Calculated properties

Within PBE+D3(BJ), hexagonal zirconium(III) chloride (ZrCl3) [P63/mcm] ((11-20) in-plane biaxial strain of +1%) is found to have an ε_⊥ (normal to the (11-20) plane) of -0.426 %.
tetragonal ScSi2TaO8 [I-4m2] (+2% strain along [001], no Poisson relaxation) was studied in optB86b-vdW, where its average electron effective mass equals 1.76 m_0.
CaF2-type nickel disilicide (-2.4% [001] uniaxial strain) was studied in GGA-PBEsol, where its lowest optical phonon frequency at Γ (imaginary shown as negative) equals 309.8 cm-1.
Within r²SCAN, trigonal lutetium yttrium scandium oxide (Lu2YSc3O9) [P3m1] ((0001) in-plane biaxial strain of +3%) (remark: doubtful) is found to have a strain energy of 18.87 meV/atom.
Within PET-OMAD-S (machine-learned potential), trigonal Ge2C [P-3m1] is found to have a formation energy of 1.23 eV per atom.
Within GGA-PBEsol, orthorhombic In2GaSbAs2 [Imm2] (remark: doubtful) is found to have a shear modulus (VRH average) of 27.37 GPa, a modulus of elasticity (Hill average) of 70.33 GPa, a VRH Poisson's ratio of 0.285, a Vickers hardness predicted by an empirical model of 4.134 GPa, a longitudinal sound speed in the polycrystalline material of 4.034 km s⁻¹ and a polycrystalline shear wave velocity of 2.213 km s⁻¹.
When unstrained LiCl (NaCl structure, Fm-3m) is measured, the band gap is 9.4 eV. Within rSCAN, rock-salt lithium chloride (-0.8% [001] uniaxial strain) is found to have a computed direct band gap of 7.335 eV.
CuZrTeO6 [P42nm] was studied in SevenNet-0+D3(BJ) (machine-learned potential), where its lowest optical phonon frequency at Γ (imaginary shown as negative) equals 47.99 cm-1.
In experiments on unstrained Nb2O5 (C2/c), the volume is 11.91 Å³/atom (diffraction). Within PET-OMAD-S+D3(BJ) (machine-learned potential), Nb2O5 [P21/m] (-1.2% uniaxial strain along [100]) is found to have an atomic volume of 11.7 Å^3/atom.
When unstrained InSb (F-43m) is measured, the volume is 33.85 Å³/atom (diffraction). rock-salt indium monoantimonide [Fm-3m] (-1% [111] uniaxial strain) was studied in GGA-PBEsol, where its atomic volume equals 27.5 Å^3/atom.
Within GGA-PBE, monoclinic iridium platinum silicide (IrPt3Si4) [Pm] is found to have a density of 12.24 g/cm³, an average nearest-neighbour interatomic distance of 2.425 Å, a unit-cell edge length a of 5.547 Å, a b-axis lattice constant of 3.615 Å, a cell length c of 6.020 Å and an angle between the a and c axes of the conventional cell of 90.36 °.
Measurements on unstrained SiC (3C, F-43m) find a smallest direct gap of 6.0 eV (298 K). 4H-carborundum ((0001) in-plane biaxial strain of -2.4%) was studied in PBE0, where its computed direct band gap equals 5.235 eV.